First-principles data

Na$_2$ZnSiS$_2$Se$_2$ (Fmm2, No. 42) (+2.4% (010) biaxial strain) was studied in r²SCAN, where its length of lattice vector a equals 7.720 Å, its b equals 7.675 Å, its unit cell dimension c equals 13.57 Å, its crystal density equals 2.987 g/cm3, its average nearest-neighbor distance equals 2.380 Å and its min. Si–1NN distance equals 2.158 Å.
Within r2SCAN+D3(BJ), Sr2H4SeS3 (Cm) (-2% uniaxial strain along [001]) is found to have a length of lattice vector a of 14.33 Å, a b of 4.728 Å, a unit cell dimension c of 7.928 Å, a crystal density of 2.648 g/cm3, an average nearest-neighbor distance of 1.694 Å and a min. S–1NN distance of 1.341 Å.
Ba2Se3 (I41md) was studied in r²SCAN, where its length of lattice vector a equals 6.207 Å, its unit cell dimension c equals 16.89 Å, its crystal density equals 5.221 g/cm3 and its average nearest-neighbor distance equals 2.887 Å.
Within r²SCAN, RbK2LaBr6 (rubidium potassium lanthanum bromide) (R3) ((0001)-plane biaxial strain: -1%) is found to have a length of lattice vector a of 8.135 Å, a unit cell dimension c of 21.74 Å, a crystal density of 3.127 g/cm3, an average nearest-neighbor distance of 3.057 Å, a min. Rb–1NN distance of 3.351 Å and a maximum distance from Rb to its first-shell neighbors of 3.490 Å.
Within HSE06, RbK2ReO4 (I-4) (+1.6% biaxial strain in the (001) plane) is found to have a length of lattice vector a of 6.376 Å, a unit cell dimension c of 7.879 Å, a crystal density of 4.290 g/cm3, an average nearest-neighbor distance of 2.175 Å, a min. Re–1NN distance of 1.811 Å and a maximum distance from Re to its first-shell neighbors of 1.811 Å.
epsilon1-copper germanide (+1% (010) biaxial strain) was studied in r²SCAN, where its length of lattice vector a equals 4.220 Å, its b equals 5.179 Å, its unit cell dimension c equals 4.567 Å, its crystal density equals 8.760 g/cm3, its average nearest-neighbor distance equals 2.581 Å and its min. Ge–1NN distance equals 2.581 Å. Experiment gives Cu3Ge (Pmmn) a = 4.2 Å (on the paper's own axes).
Within r²SCAN, FrAu$_2$CuS$_2$ (C2/m, No. 12) is found to have a length of lattice vector a of 9.441 Å, a b of 6.399 Å, a unit cell dimension c of 5.996 Å, a crystal density of 6.840 g/cm3, an average nearest-neighbor distance of 2.469 Å and a β (conventional cell) of 93.42 °.
Within r²SCAN, MgSbSe2I (C2/m) (-1.6% uniaxial strain along [100]) is found to have a length of lattice vector a of 13.33 Å, a b of 4.073 Å, a unit cell dimension c of 10.38 Å, a crystal density of 5.081 g/cm3, an average nearest-neighbor distance of 2.703 Å and a min. I–1NN distance of 2.842 Å.
NiIn$_2$ (Fm-3m, No. 225) was studied in r²SCAN, where its length of lattice vector a equals 6.165 Å, its crystal density equals 8.173 g/cm3, its average nearest-neighbor distance equals 2.670 Å and its mean bond length at the Ni site for 8-fold coordination equals 2.670 Å.
Within r²SCAN, Na$_3$AlAs$_2$ (Ibam, No. 72) is found to have a length of lattice vector a of 6.899 Å, a b of 13.60 Å, a unit cell dimension c of 6.159 Å, a crystal density of 2.826 g/cm3, an average nearest-neighbor distance of 2.717 Å and a mean bond length at the As site for 2-fold coordination of 2.510 Å. Experimentally, it has a = 13.604, b = 6.895, c = 6.227 Å (on the paper's own axes) and a density of 2.8 g/cm³ (orthorhombic, calculated from lattice parameters, X-ray).
Within r²SCAN, Co4CuAgAl2 (Cmmm) (+1.5% biaxial strain in the (001) plane) is found to have a length of lattice vector a of 5.348 Å, a unit cell dimension c of 5.262 Å, a crystal density of 7.453 g/cm3, an average nearest-neighbor distance of 2.557 Å, a min. Al–1NN distance of 2.587 Å and a maximum distance from Al to its first-shell neighbors of 2.674 Å.
Mg2Pb3S3Se2 (R-3m) (-2% biaxial strain in the (10-10) plane) was studied in HSE06, where its length of lattice vector a equals 4.093 Å, its unit cell dimension c equals 49.63 Å, its crystal density equals 6.526 g/cm3, its average nearest-neighbor distance equals 2.778 Å, its min. S–1NN distance equals 2.658 Å and its maximum distance from S to its first-shell neighbors equals 2.968 Å.
Within r²SCAN, MgRhPtAl (F-43m) is found to have a length of lattice vector a of 6.098 Å, a crystal density of 10.23 g/cm3 and an average nearest-neighbor distance of 2.641 Å.
Within r²SCAN, CaCuO2 (P4/mmm) is found to have a length of lattice vector a of 3.833 Å, a unit cell dimension c of 3.164 Å, a crystal density of 4.844 g/cm3, an average nearest-neighbor distance of 2.059 Å, a min. Ca–1NN distance of 2.485 Å and a maximum distance from Ca to its first-shell neighbors of 2.485 Å. Measurements on it find a = 3.85, c = 3.16 Å (tetragonal).
CdI2-type silicon disulfide (uniaxial strain ∥ [11-20]: +0.75%) was studied in r2SCAN+D3(BJ), where its length of lattice vector a equals 3.275 Å, its unit cell dimension c equals 5.832 Å, its crystal density equals 2.814 g/cm3, its average nearest-neighbor distance equals 2.294 Å, its min. S–1NN distance equals 2.294 Å and its maximum distance from S to its first-shell neighbors equals 2.307 Å. In experiments on unstrained SiS2 (orthorhombic, Ibam), the density is 2.02 g/cm³.
Within r²SCAN, Zn4SeTe3 (R3m) is found to have a length of lattice vector a of 4.250 Å, a unit cell dimension c of 41.56 Å, a crystal density of 5.542 g/cm3 and an average nearest-neighbor distance of 2.572 Å.
HfZr$_2$Cu (P4/mmm, No. 123) (+0.8% (001) biaxial strain) was studied in r²SCAN, where its length of lattice vector a equals 3.196 Å, its unit cell dimension c equals 7.877 Å, its crystal density equals 8.758 g/cm3, its average nearest-neighbor distance equals 2.930 Å, its min. Cu–1NN distance equals 2.858 Å and its maximum distance from Cu to its first-shell neighbors equals 3.196 Å.
lithium platinate (C2/m, No. 12) (under 15 GPa) was studied in r²SCAN, where its length of lattice vector a equals 5.057 Å, its b equals 8.747 Å, its unit cell dimension c equals 4.840 Å, its crystal density equals 8.500 g/cm3, its average nearest-neighbor distance equals 2.008 Å and its min. O–1NN distance equals 1.999 Å. When Li2PtO3 (C2/m) is measured, a = 5.184 Å (on the paper's own axes).
Within r²SCAN, In$_3$Al$_3$P$_2$As$_4$ (P3m1, No. 156) is found to have a length of lattice vector a of 4.111 Å, a unit cell dimension c of 20.26 Å, a crystal density of 4.408 g/cm3 and an average nearest-neighbor distance of 2.483 Å.
Within r2SCAN+rVV10, HfSn$_4$Se$_{10}$ (P-3m1, No. 164) is found to have a length of lattice vector a of 3.810 Å, a unit cell dimension c of 31.19 Å, a crystal density of 6.112 g/cm3 and an average nearest-neighbor distance of 2.703 Å.
TlHfS2Cl (P21/m) was studied in r²SCAN, where its length of lattice vector a equals 8.423 Å, its b equals 3.699 Å, its unit cell dimension c equals 8.864 Å, its crystal density equals 6.012 g/cm3, its average nearest-neighbor distance equals 2.631 Å and its β (conventional cell) equals 105.2 °.
ZnHfN$_2$ (I-42d, No. 122) (+0.8% (001) biaxial strain) was studied in r²SCAN, where its length of lattice vector a equals 4.739 Å, its unit cell dimension c equals 9.632 Å, its crystal density equals 8.349 g/cm3, its average nearest-neighbor distance equals 2.058 Å, its min. Hf–1NN distance equals 2.052 Å and its maximum distance from Hf to its first-shell neighbors equals 2.052 Å.
ordered AlP$_{0.5}$As$_{0.5}$ (P3m1, No. 156) (+2.4% (0001) biaxial strain) was studied in r²SCAN, where its length of lattice vector a equals 4.026 Å, its unit cell dimension c equals 6.400 Å, its crystal density equals 2.954 g/cm3, its average nearest-neighbor distance equals 2.417 Å, its min. P–1NN distance equals 2.383 Å and its maximum distance from P to its first-shell neighbors equals 2.435 Å.
Within r²SCAN, BeZnSn2As4 (I-4) is found to have a length of lattice vector a of 5.730 Å, a unit cell dimension c of 11.55 Å, a crystal density of 5.352 g/cm3, an average nearest-neighbor distance of 2.390 Å and a mean bond length at the Sn site for 4-fold coordination of 2.622 Å.